Compound  Space group  Case  Functional  Remark  net magnetic moment μ [Bohr magnetons per atom]  experimental value
CoPd2Zn  P4mm  +0.75% biaxial strain in the (001) plane  DFT-HSE06  -  0.60  -
V2Fe3Al  P4/mmm, No. 123  -  WC  -  0.13  -
FeCuGe  Cmcm, No. 63  with the lattice vectors of FeCuSi  DFT-HSE06  -  0.00  -
LiRuO3  P21/c  -  DFT-r2SCAN  doubtful  0.20  -
uranium dialuminide  Fd-3m, No. 227  -  DFT-r2SCAN  -  0.98  -
Pu2SOF2  I222, No. 23  -  HSE12  -  1.67  -
NpSn3  Pm-3m, No. 221  (001) in-plane biaxial strain of +1.5%  DFT-HSE06  -  0.00  -
HfFe2  Fd-3m, No. 227  noncollinear tetrahedral spin configuration  DFT-r2SCAN  -  0.00  HfFe2 (Fd-3m): saturation moment per atom 1.12 μB (4.2 K, saturation magnetization)
inverse Heusler Mn2CoGe  F-43m, No. 216  +3.6% [110] uniaxial strain  DFT-PBEsol  doubtful  0.75  unstrained Mn2CoGe (F-43m): saturation moment per atom 0.7475 μB (polycrystal, 5 K, SQUID)
chromium monosulfide  P6_3/mmc, No. 194  -  r2SCAN+rVV10  not the ground state  1.98  -
Sr2FeTaO6  P4/mmm  +3% biaxial strain in the (001) plane  DFT-PBEsol  -  0.37  -
Cu5Co2Ni5  C2/m  -  DFT-HSE06  -  0.65  -